First-principles data

GGA-PBE predicts that trigonal titanium dioxide (TiO2) (P3121) (under uniaxial strain of +0.5% in the [0001] direction) has a mean atomic volume of 20.1 A^3/atom. Measurements on unstrained TiO2 (P42/mnm) find a volume of 10.39 Å³/atom (diffraction).
PET-MAD-S 1.6 (machine-learned potential) gives orthorhombic TiNb (Pmm2) a mean atomic volume of 17.7 A^3/atom.
rigid-ion Morse (force field) predicts that Ba2ZrTiO6 (Amm2) (-1% biaxial strain in the (100) plane) (remark: doubtful) has a mean atomic volume of 13.7 A^3/atom.
PBE+D3(BJ) predicts that orthorhombic AlB3As4 (Imm2) has a mean atomic volume of 19.1 A^3/atom.
GGA-PBE predicts that monoclinic ZrTa2C3 (C2/m) (chemically ordered, C2/m) has a mean atomic volume of 11.8 A^3/atom.
GFN1-xTB (tight binding) gives zinc-blende GeC (F-43m) (+2% biaxial strain in the (001) plane) a mean atomic volume of 12.7 A^3/atom.
GGA-PBEsol gives tetragonal SnPb2Ge3 (I-4m2) a mean atomic volume of 30.6 A^3/atom.
RPBE gives CsCl-type CaTl (Pm-3m) a mean atomic volume of 31.1 A^3/atom. Experimentally, it has a volume of 28.47 Å³/atom (diffraction).
GGA-PBE predicts that rhombohedral PbSnSTe (R3m) (ε_biax = -1.2% in the (11-20) plane) has a mean atomic volume of 29.4 A^3/atom.
DFT-LDA gives hexagonal tantalum dioxide (TaO2) (P63/mmc) a mean atomic volume of 12.0 A^3/atom. Measurements on TaO2 (I41/a) find a volume of 11.31 Å³/atom (diffraction).
SevenNet-l3i5 (machine-learned potential) gives orthorhombic bismuth vanadate (BiVO4) (Cmmm) a mean atomic volume of 12.9 A^3/atom. Experiment gives BiVO4 (Pbcn) a volume of 13.51 Å³/atom (diffraction).
r²SCAN gives wurtzite gallium antimonide (under uniaxial strain of -0.5% in the [11-20] direction) (remark: doubtful: the cell may not be fully relaxed) a mean atomic volume of 28.7 A^3/atom.
SevenNet-0 (machine-learned potential) gives trigonal IrNi2Si6 (P-3m1) a mean atomic volume of 14.1 A^3/atom.
PET-MAD-S 1.6 (machine-learned potential) gives InAl5 (P2/m) a mean atomic volume of 17.5 A^3/atom.
rev-vdW-DF2 predicts that rhombohedral tungsten disulfide (P = 0.5 GPa) has a mean atomic volume of 17.8 A^3/atom. In experiments on WS2 (R3m) at ambient pressure, the volume is 17.74 Å³/atom (diffraction).
GGA-PBEsol predicts that cubic Pb2ZrSnO6 (Fm-3m) has a mean atomic volume of 13.9 A^3/atom.
GGA-PBE gives zinc-blende AlAs (F-43m) a mean atomic volume of 23.6 A^3/atom. In the lab, it shows a volume of 22.67 Å³/atom (diffraction).
PET-OMat-S (machine-learned potential) gives orthorhombic Hf4TiSi5 (Immm) a mean atomic volume of 18.7 A^3/atom.
GGA-PBEsol gives monoclinic LiTiV2O6 (Cm) (ε_biax = -2.4% in the (100) plane) a mean atomic volume of 10.0 A^3/atom.
PET-OMat-S (machine-learned potential) predicts that hexagonal ScRuGe (P-62m) has a mean atomic volume of 16.4 A^3/atom.
GGA-PBE gives Be2YNbSi2 (P-3m1) (+2% biaxial strain in the (0001) plane) a mean atomic volume of 15.4 A^3/atom.
GGA-PBEsol predicts that trigonal AuCu5Br6 (P3m1) has a mean atomic volume of 23.0 A^3/atom.
MACE-MPA-0 (machine-learned potential) predicts that Co3Ni2Si10 (I4/mmm) (-1.6% biaxial strain in the (110) plane) has a mean atomic volume of 13.0 A^3/atom.
AM05 predicts that SnPbO3 (Amm2) (-1.2% biaxial strain in the (001) plane) has a mean atomic volume of 14.0 A^3/atom. Experimentally, unstrained SnPbO3 (Fd-3m) has a volume of 15.39 Å³/atom (diffraction).
GFN1-xTB (tight binding) predicts that monoclinic InGa2N3 (Cm) (ε_biax = +3% in the (001) plane) has a mean atomic volume of 14.8 A^3/atom.
GGA-PBE predicts that orthorhombic Ni2InBi (Pmn21) (under uniaxial strain of +1.2% in the [010] direction) has a mean atomic volume of 18.1 A^3/atom.
PET-OMat-S+D3(BJ) (machine-learned potential) gives monoclinic RuNiSi2 (P21) a mean atomic volume of 11.9 A^3/atom.
GGA-PBEsol gives fcc cobalt (under uniaxial strain of -1.5% in the [110] direction) a mean atomic volume of 10.3 A^3/atom. In experiments on unstrained Co (Fm-3m), the volume is 11.13 Å³/atom (diffraction).
AM05 predicts that cubic boron nitride has a mean atomic volume of 5.9 A^3/atom. As measured, it has a volume of 5.91 Å³/atom (diffraction).
PBE+D3(BJ) predicts that trigonal CdHgZnS3 (P3m1) has a mean atomic volume of 23.8 A^3/atom.
PET-OMAD-S (machine-learned potential) gives orthorhombic Pd2InBi (Pmn21) a mean atomic volume of 19.4 A^3/atom.
GGA-PBE predicts that trigonal Co9Pd5 (P3m1) has a mean atomic volume of 12.7 A^3/atom.